- C15 LuRh2 (No. 227): BLYP volume 18.2 Å³ per atom; vs experiment: volume = 16.99 Å³/atom (diffraction)
- orthorhombic SiP (Cmc21): r2SCAN+rVV10 volume 20.8 Å³ per atom; vs experiment: volume = 20.64 Å³/atom (293 K, diffraction)
- B2 ScIr (Pm-3m): vdW-DF-cx volume 16.3 Å³ per atom; vs experiment: volume = 16.48 Å³/atom (diffraction)
- HgF2 (mercuric fluoride) (No. 225): MACE-MPA-0 (a learned potential that was trained on PBE), at its own relaxed structure and not DFT's volume 15.2 Å³ per atom; vs experiment: volume = 14.17 Å³/atom (diffraction)
- CsCl-type zirconium cobalt: DFT-PBE volume 16.3 Å³ per atom; vs experiment: volume = 16.09 Å³/atom (diffraction)
- Ni3Sn4 (C2/m): HSE06+D3 volume 16.8 Å³ per atom; vs experiment: volume = 17.86 Å³/atom (diffraction)
- YCu2 (No. 74): revPBE volume 18.6 Å³ per atom; vs experiment: volume = 18.07 Å³/atom (diffraction)
- monoclinic hafnium oxide (No. 14): DFT-PBE volume 11.8 Å³ per atom; vs experiment: volume = 11.53 Å³/atom (diffraction)
- ErBiW2O9 (No. 62): DFT (LDA) volume 13.1 Å³ per atom; vs experiment: volume = 13.79 Å³/atom (293 K, diffraction)
- SrB4O7 (strontium tetraborate) (No. 31): DFT-PBEsol volume 8.3 Å³ per atom; vs experiment: volume = 8.42 Å³/atom (diffraction)
- rock-salt VO (Fm-3m): DFT-r2SCAN volume 9.7 Å³ per atom; vs experiment: volume = 8.74 Å³/atom (diffraction)
- Fe2MnGa (No. 225): rev-vdW-DF2 volume 11.3 Å³ per atom
- NaGe3P3 (Pmc21): r2SCAN0 volume 22.6 Å³ per atom; vs experiment: volume = 22.51 Å³/atom (93 K, diffraction)
- Ba2BiInSe5 (No. 36): revPBE+D3 volume 29.6 Å³ per atom; vs experiment: volume = 30.29 Å³/atom (293 K, diffraction)
- alpha-Cs3Sb2Cl9 (P321): optB86b-vdW volume 32.2 Å³ per atom; vs experiment: volume = 33.68 Å³/atom (diffraction)
- YNiAl (No. 189): DFT-PBEsol volume 17.6 Å³ per atom